Simulation summary

| compound | space group | system | functional | remark | result | observed |
|---|---|---|---|---|---|---|
| YTi2N3 | I4/mmm | - | PBEsol | - | cell volume per atom 11.0 Å³/atom | - |
| CsBe2Cl5 | C2 | - | optPBE-vdW | - | E_form -1.86 eV atom⁻¹ | - |
| PF3 | Ama2 | - | HSE06+D3(BJ) | - | theoretical Eg^dir 7.465 eV | - |
| YRu2P2 | I4/mmm | cell parameters taken from ScRu2P2 | PBEsol | - | lowest zone-center optical phonon frequency (negative if imaginary) 149.0 cm-1 | - |
| WIrGe | F-43m | - | r2SCAN | - | room-temperature resistivity 39.2 micro-ohm cm | - |
| TaMoSi | Cmcm | - | PBEsol | - | polycrystalline longitudinal elastic wave velocity vl 5.764 km/s; aggregate shear-wave velocity VS 2.984 km/s; θD from elastic constants 399.6 K | - |
| Ta2Fe3Ni | R-3m | - | PBEsol+DMFT | - | maximum long-time d-shell magnetic moment in the paramagnetic phase 0.852 Bohr magnetons; maximum instantaneous local moment of a d shell 1.961 Bohr magnetons; quasiparticle mass enhancement 2.031 | - |
| CuZnAlSe3 | Cm | - | PBEsol | doubtful | hole conductivity effective mass (directional harmonic mean) 0.261 m_e | - |
| La2Sc2Ge2N | I4/mmm | - | PBEsol | - | E_form -1.24 eV atom⁻¹ | - |
| HfAuAl | F-43m | - | PBEsol | doubtful | εs 24.6 | - |
| TlAsF6 | R-3 | biaxially strained by -1.5% in the (11-20) plane | PET-OMat-S (machine-learned potential) | - | cell volume per atom 16.6 Å³/atom | - |
| TiZr3Nb2N6 | P-6m2 | - | PBEsol | - | electronic DOS in a window of about ±0.4 eV centered on the Fermi energy 0.385 states/eV per atom; polycrystalline shear modulus in the Voigt-Reuss-Hill approximation 155.6 GPa; Hill Young's modulus EH 395.9 GPa; elastic stiffness coefficient c11 525.0 GPa; elastic stiffness coefficient c12 177.0 GPa; elastic stiffness coefficient c13 154.9 GPa | - |
| Hf2ScCu3Al6 | C2/m | - | WC | - | electronic DOS in a window of about ±0.4 eV centered on the Fermi energy 0.407 states/eV per atom | - |
| CaPtSiGe2 | I4mm | -1.2% biaxial strain in the (110) plane | PBEsol | without LO-TO splitting | ω_max(Γ) 384 cm-1 | - |
| Pt4Pb | I4/m | - | vdW-DF-cx | - | cell volume per atom 16.9 Å³/atom | - |
| Y2TeS | R3m | - | r²SCAN+SOC | - | theoretical band gap 0.00 eV | - |
| SrMoO4 | C2/c | cell parameters taken from HgMoO4 | PBEsol | - | mean electronic dielectric constant ε∞ 4.087; orientationally averaged refractive index in the long-wavelength limit 2.022 | unstrained SrMoO4 (I41/a): refractive index 1.91 (at 589 nm) |
| Ra2ZnF6 | P-3m1 | cell parameters taken from Ba2ZnF6 | r2SCAN | - | εs 9.8 | - |
| CsMg2Cd2As3 | Pmmm | cell parameters taken from CsMg2Zn2As3 | PBEsol+D3(BJ) | - | theoretical Eg^dir 0.428 eV | - |
| rock-salt GaTe | Fm-3m | - | TM | - | electronic DOS in a window of about ±0.2 eV centered on the Fermi energy 0.396 states/eV per atom; avg. Fermi velocity vF 11.44 10⁵ m/s | - |
| Ag3AsO4 | P-43n | - | HSE06 | - | theoretical Eg^dir 1.379 eV | band gap 1.6 eV (powder) |
| CaO | - | biaxially strained by -3% in the (111) plane | HSE06 | - | theoretical Eg^dir 5.568 eV | unstrained CaO (NaCl structure, Fm-3m): smallest direct gap 6.88 eV (2 K, at X) |
| AgCuHgGeSe4 | I-4 | biaxially strained by +1% in the (100) plane | PET-MAD-S 1.6+D3(BJ) (machine-learned potential) | - | cell volume per atom 24.5 Å³/atom | - |
| BeCdSe2 | Cm | 0.5 GPa | r2SCAN | - | distance from cadmium to the furthest atom in its first coordination sphere 2.635 angstrom; dilatation ΔV/V -0.780 % | - |